When witherite (BaCO3) (space group Pnma) is calculated with revPBE, the mean atomic volume is 16.4 Å³/atom. Measurements on it find a volume of 15.19 Å³/atom (diffraction).

When pyrophanite (TiMnO₃) is calculated with r2SCAN, the mean atomic volume is 10.8 Å³/atom. Experiment gives it a volume of 10.89 Å³/atom (diffraction).

When zinc-blende AlP (space group F4̄3m) is calculated with r²SCAN+rVV10, the mean atomic volume is 20.5 Å³/atom.

We ran OFR2 on beta-AgI (space group P6₃mc) and found that its mean atomic volume is 34.0 Å³/atom. Experimentally, it has a volume of 34.03 Å³/atom (diffraction).